1. tantalum pentoxide(010) surface in #59, film thickness 19.5 Å: HSE06@PBE calculated band gap E$_g$ 2.79 eV [measured: bulk Ta2O5 (phase not stated): band gap = 4.0 eV]
2. Zr$_2$TiHfO$_8$ in #1: HSE06 calculated band gap E$_g$ 4.78 eV
3. Ni$_3$Cu, slab model of the (111) surface, ~8 Å thick, outermost Cu replaced by Ag: PBEsol DOS within ~0.2 eV of E$_F$ 1.321 states/eV per atom, spin polarization ratio near the Fermi energy -65.83 %, maximum site-projected spin moment 0.543 μ_B
4. sodium niobate in #161, N substituting for O, sublattice concentration 1/18: HSE06+D3(BJ) calculated largest gap near E$_F$ 1.054 eV, calculated energy separation between the highest filled and lowest empty states 0.948 eV, total spin moment m$_s$ of the cell 1 μ_B, maximum site-projected spin moment 0.599 μ_B [measured: undoped NaNbO3 (Pbcm): band gap = 3.4 eV (photoconductivity)]
5. AlScBiLaO$_6$ in #146: MACE-MPA-0+D3(BJ) (machine-learned potential) cell volume per atom 12.2 Å3/atom
6. CdMnSSe in R3m: r2SCAN DOS within ~0.4 eV of E$_F$ 0.028 states/eV per atom, maximum site-projected spin moment 4.322 μ_B
7. Ga2S3 in R-3, (11-20) surface, 12.4 Å film: HSE06@PBE (remark: doubtful: the cells may differ in a second way, such as a distortion that only some of them made, so their differences needn't come from the stated change) calculated smallest direct gap 2.684 eV [measured: bulk Ga2S3 (α, monoclinic, Cc): optical gap = 3.44 eV]
8. Nb$_2$TiZrHf$_2$N$_6$ in #5: PBE calculated band gap E$_g$ 0.00 eV
9. VTiSiGe in #8: PET-OMat-S (machine-learned potential) formation energy from the elements -0.34 eV per atom
10. HgZn$_2$Cd$_9$S$_{12}$ in #8: r2SCAN calculated density 4.891 g/cc, average nearest-neighbor distance 2.466 Å, lattice parameter a 15.17 Å, lattice constant b 12.31 Å, unit-cell parameter c 7.110 Å, angle between the a and c axes of the conventional cell 117.9 degrees
11. NbIr$_2$BiS$_8$, two-dimensional crystal: r2SCAN lattice parameter a 3.577 Å, lattice constant b 12.08 Å, thickness between the outermost atoms 3.195 Å
12. Al$_2$NiCo, slab model of the (110) surface, ~8 Å thick, outermost Al replaced by Si: PBEsol (remark: doubtful) magnetic moment 0.08 μB/atom
13. Si2CGe in P3m1, P substituting for C (site 1 of 2), 1 in 8: PBE lattice parameter a 3.553 Å, unit-cell parameter c 11.83 Å, average of the 4 shortest interatomic distances from the doping site 2.350 Å, change in cell volume per atom 4.344 %
14. 2H-SiC in P63mc, neutral C vacancy, 36-atom cell: PBE average outward breathing displacement of the defect's nearest neighbours -0.019 Å, maximum host-atom displacement Δr$_{max}$ 0.031 Å
15. Mo$_3$WSTe$_7$ in #6, neutral vacant Mo site (site 2 of 3), 48-site supercell: optB88-vdW DOS within ~0.4 eV of E$_F$ 0.386 states/eV per atom
16. niobium diarsenide(100) surface in #12, film thickness 16.4 Å: LDA (remark: doubtful: it includes the strain energy of another functional's geometry) surface formation energy 1.76 J/m²
17. IrTeSe in #8: LDA (remark: doubtful: it includes the strain energy of another functional's geometry) formation energy from the elements -0.26 eV per atom
18. Cd$_2$AsP$_3$ in #5, neutral vacant Cd site, 24-site supercell: HSE06 calculated largest gap near E$_F$ 1.265 eV, calculated energy separation between the highest filled and lowest empty states 0.064 eV
19. SnPd(001) surface in #62, film thickness 9.4 Å: PBE WF 4.21 eV
20. SrPbCl4, (11-20) film, about 8 Å thick ({110} on the underlying cubic axes), with Ge for the outermost Pb: PBE EA 3.13 eV
21. ZnMgSe$_2$ in #160: SevenNet-0 (machine-learned potential) lowest optical phonon frequency at Γ (imaginary shown as negative) 60.63 cm⁻¹
22. InZnScO$_4$(11$\bar{2}$0) surface in #160, film thickness 8.5 Å: r2SCAN ionization potential (IP) 5.57 eV
23. AlSc$_2$N$_3$ in #71: PBEsol lattice parameter a 3.060 Å, lattice constant b 4.411 Å, unit-cell parameter c 9.149 Å, calculated density 4.274 g/cc, average nearest-neighbor distance 2.127 Å, shortest interatomic distance 2.095 Å
24. GeSi$_2$C$_2$Sn in #156, neutral vacant Si site (4-fold site), 24-site supercell: PBEsol DOS within ~0.4 eV of E$_F$ 0.197 states/eV per atom
25. MgSnAs2 in R3m, neutral Mg vacancy, 28-atom cell, from the pure elements: PBE formation energy 2.87 eV
26. ordered GaAl0.5In0.5O3 in R3, rhombohedral: PBE average electron effective mass 0.24 m_0
27. 1T-SnSe2 in P-3m1, sheet, 4 layers: HSE06@PBE calculated smallest direct gap 1.462 eV [measured: bulk SnSe2 (P-3m1): smallest direct gap = 1.62 eV (optical measurement)]
28. In$_2$CS(11$\bar{2}$0) surface in #160, film thickness 7.7 Å: PBE0 ionization potential (IP) 5.63 eV
29. ThCr2Si2-type BaRu2As2 in I4/mmm: PBEsol DOS within ~0.2 eV of E$_F$ 0.351 states/eV per atom
30. Mo$_3$Ta$_3$N$_4$(110) surface in #99, film thickness 6.4 Å: PBEsol surface formation energy 2.37 J/m²
31. zircon-type BNbO$_4$: LDA formation energy from the elements -3.00 eV per atom
32. Ti$_2$N$_2$O in #36: SCAN (remark: doubtful: it includes the strain energy of another functional's geometry) formation energy from the elements -2.07 eV per atom